Calculated properties

Ca4SiGeO8 in Cmmm
functional: rigid-ion Morse (force field)
mean atomic volume: 11.4 Å3/atom

C4H6I2N2Zn in Cmcm, at 2 GPa
functional: MACE-MPA-0+D3(BJ) (machine-learned potential)
mean atomic volume: 15.0 Å3/atom
expt.: C4H6I2N2Zn (Cmcm) at ambient pressure: volume 17.37 Å³/atom (220 K, diffraction)

SnCd3SeTe3 in R3m
functional: r²SCAN
mean atomic volume: 27.7 Å3/atom

ScHgCsF6 in P312
functional: HSE
mean atomic volume: 21.4 Å3/atom

AuAgK2O2 in C2/m
functional: HSE
mean atomic volume: 27.8 Å3/atom

Zr3SSe2Te3 in P3m1
functional: rev-vdW-DF2
mean atomic volume: 27.0 Å3/atom

Li2MgSiS4 in I-42m
functional: r²SCAN
mean atomic volume: 19.9 Å3/atom

Al8Cu3Ti in C222, at 12 GPa
functional: GGA-PBEsol
mean atomic volume: 14.0 Å3/atom

Nb8TaZr3 in R3m, -0.5% biaxial strain in the (10-10) plane
functional: GGA-PBEsol
mean atomic volume: 19.1 Å3/atom

CuAgBaSe2 in Cmme
functional: TM
mean atomic volume: 23.5 Å3/atom

Al7GaAs8 in Pmm2
functional: PET-OMAD-S (machine-learned potential)
mean atomic volume: 22.9 Å3/atom

Fe3B in I-42m, +1.5% biaxial strain in the (001) plane
functional: PET-OMat-S (machine-learned potential)
mean atomic volume: 9.8 Å3/atom